First-principles data

- Mg2OsH6 (space group Fm-3m), Na substituting for Mg, 1 in 8: HSE06 computed largest energy gap near the Fermi level 3.972 eV, computed E_LUMO − E_HOMO 0.000 eV, net spin magnetization integrated over the cell 1 Bohr magnetons, maximum atom-resolved spin moment 0.256 Bohr magnetons
- HfZrTiN3 (space group Imm2), (010) surface, 9.0 Å film: PBE work function 2.35 eV
- PtCoAl (space group I4mm), (100) surface, 4.1 Å film: PBEsol mean nearest-neighbour (NN) spacing 2.416 angstrom, vertical distance between the film's topmost and bottommost nuclei 3.211 angstrom, minimum nearest-neighbour distance 2.106 angstrom
- BaCo2As2 (space group I4/mmm), (101)-oriented surface, 11.1 Å thick: PW91 mean density of states in a window of roughly ±0.2 eV centred on E_F 0.810 states/eV per atom, spin polarization ratio near the Fermi energy -22.29 %, maximum atom-resolved spin moment 0.570 Bohr magnetons
- delafossite AgAlO2 (space group R-3m): PBEsol mean atomic volume 11.0 Å3/atom; vs measured: AgAlO2 (P63/mmc): volume = 11.09 Å³/atom (diffraction)
- Cs2PtC2 (space group P-3m1), (11-20)-oriented surface, 5.8 Å thick: r2SCAN surface energy σ 0.21 J/m²
- ordered Ge0.25Si0.75O2 (space group Cmmm): PBEsol+D3(BJ) mean atomic volume 8.2 Å3/atom
- B27-TiB, neutral missing B atom, in the titanium-rich limit, using a cell of 32 atoms: r2SCAN defect formation energy 1.70 eV